Calculated properties

Li$_2$ScZr$_4$Se$_8$ (C2/m, monoclinic) by r2SCAN => formation energy -1.58 eV per atom
CoNiPt (P3112) by r2SCAN => formation energy -0.09 eV per atom
Mg$_3$Ru$_3$Al$_2$B$_{16}$ (P$\bar{6}$2m, hexagonal) by r2SCAN+rVV10 => formation energy -0.26 eV per atom
Mg$_3$Ti$_4$N$_7$ (R3, rhombohedral) by r2SCAN => formation energy -1.61 eV per atom
sodium selenite (P2$_1$/c, monoclinic) by r2SCAN+rVV10 => formation energy -1.61 eV per atom [experimental value: formation enthalpy = -958.6 kJ/mol (298 K)]
Mg$_2$Sc$_3$AlS$_8$ (R$\bar{3}$m, rhombohedral) by r2SCAN => formation energy -1.87 eV per atom
K$_2$FeO$_3$ (Pbcn, orthorhombic) by r2SCAN+U => formation energy -1.61 eV per atom
Sr$_2$Mg$_2$As$_3$ (C2/m, monoclinic) by r2SCAN+rVV10 => formation energy -1.17 eV per atom
LaInN$_2$ (I$\bar{4}$2d, tetragonal) by r2SCAN => formation energy -0.72 eV per atom
lanthanum polonide (Fm$\bar{3}$m, cubic) by r2SCAN => formation energy -1.49 eV per atom
B2O3 (Pbcn) by HSEsol => formation energy -2.56 eV per atom [experimental value: B2O3 (phase not stated): formation enthalpy = -1273.5 kJ/mol (298.15 K)]
CdMn$_7$In$_{16}$O$_{32}$ (P$\bar{4}$3m, cubic) by r2SCAN+U => formation energy -1.93 eV per atom
Sn3AsTe2 (P-3m1) by r2SCAN+rVV10 => formation energy -0.19 eV per atom
SrRh$_2$Bi$_2$ (P2$_1$/m, monoclinic) by r2SCAN => formation energy -0.47 eV per atom
Sr$_2$PaP$_3$ (C2/m, monoclinic) by r2SCAN+rVV10 => formation energy -1.45 eV per atom
HgBeTe2 (Pna21) by r2SCAN+rVV10 => formation energy -0.30 eV per atom
BiTeBr (P3m1) by r2SCAN+rVV10 => formation energy -0.55 eV per atom [experimental value: formation enthalpy = -127.2 kJ/mol (298 K, from decomposition vapour pressure data)]
calcium metavanadate (P312, trigonal) by r2SCAN+U => formation energy -2.61 eV per atom [experimental value: CaV2O6 (C2/m): formation enthalpy = -2335.5 kJ/mol (298 K)]
RbTi$_3$Bi$_5$ (P6/mmm, hexagonal) by r2SCAN+rVV10 => formation energy -0.36 eV per atom
CrFeNi2B4 (Pmm2) by r2SCAN => formation energy -0.28 eV per atom
CdAlGe$_3$Si$_3$AsS (R3m, rhombohedral) by HSEsol => formation energy -0.24 eV per atom
Ca$_5$Pb$_3$Zr$_8$O$_{24}$ (Pmc2$_1$, orthorhombic) by r2SCAN => formation energy -3.25 eV per atom
Ti$_8$N$_7$ (Fm$\bar{3}$m, cubic) by r2SCAN => formation energy -1.87 eV per atom
Ca$_5$As$_3$ (P6$_3$/mcm, hexagonal) by r2SCAN => formation energy -1.31 eV per atom
FeRh$_2$O$_4$ (I4$_1$/amd, tetragonal) by r2SCAN+U => formation energy -1.15 eV per atom
tetragonal AlBe₂AgTe₄ (No. 121) by HSE06 => formation energy -0.45 eV per atom
TeS$_2$O$_8$ (C2/c, monoclinic) by r2SCAN+rVV10 => formation energy -1.22 eV per atom
BeS$_2$ (P$\bar{4}$2$_1$m, tetragonal) by HSE06 => formation energy -0.67 eV per atom
ilmenite-type lithium metaarsenate by r2SCAN+U => formation energy -1.80 eV per atom
Fe$_2$Ga$_2$AlN$_5$ (I$\bar{4}$m2, tetragonal) by r2SCAN => formation energy -0.61 eV per atom
AlCrF$_6$ (R$\bar{3}$, rhombohedral) by r2SCAN+U => formation energy -3.46 eV per atom
Tb$_3$PS$_2$ (Immm, orthorhombic) by PBEsol => formation energy -2.03 eV per atom